Within PET-OMat-S (machine-learned potential), MgAg6Cl8 (magnesium silver chloride) [Fm-3m] is found to have an atomic volume of 23.2 Å3/atom. Within DFT-PBE, CsCl-type LaAg [Pm-3m] is found to have an atomic volume of 28.2 Å3/atom. Measurements on LaAg (Pm-3m) find a volume of 26.58 Å³/atom (diffraction). cubic Laves phase Au2Pb was studied in MACE-MPA-0 (machine-learned potential), where its atomic volume equals 22.5 Å3/atom. Measurements on it find a volume of 20.75 Å³/atom (diffraction). Within SevenNet-l3i5 (machine-learned potential), CdAl2O4 (cadmium aluminum oxide) [I-4] (at 4 GPa) is found to have an atomic volume of 13.3 Å3/atom. Cs2PtH6 (cesium platinum hydride) [Fm-3m] was studied in vdW-DF, where its atomic volume equals 21.0 Å3/atom. NbMo3 intermetallic [R-3m] was studied in DFT-PBEsol, where its atomic volume equals 15.8 Å3/atom. Within PET-OMat-S (machine-learned potential), Be3Cu intermetallic [C2/m] is found to have an atomic volume of 8.8 Å3/atom. Ta2Nb4CN2 [C2] was studied in DFT (r2SCAN), where its atomic volume equals 13.6 Å3/atom. Within rev-vdW-DF2, TaSi4C3Ge2 [P3m1] is found to have an atomic volume of 14.0 Å3/atom. Within DFT-PBEsol, Ag5AsBr2 [R-3m] is found to have an atomic volume of 22.2 Å3/atom. CuAlTe2 (copper aluminum telluride) [I-42d] was studied in revPBE+D3(BJ), where its atomic volume equals 26.6 Å3/atom. MnAl [Pm-3m] was studied in r2SCAN+rVV10 (remark: doubtful), where its atomic volume equals 13.8 Å3/atom. Within GFN1-xTB (tight binding), Ga3AlP3As [P3m1] is found to have an atomic volume of 22.5 Å3/atom. Ga2AlN3 (gallium aluminum nitride) [R3] was studied in DFT (r2SCAN), where its atomic volume equals 11.0 Å3/atom. Ga5NSb4 [P4/mmm] was studied in DFT (LDA), where its atomic volume equals 20.9 Å3/atom. Within PBE+D4, AsGa2N [P-4m2] is found to have an atomic volume of 16.7 Å3/atom.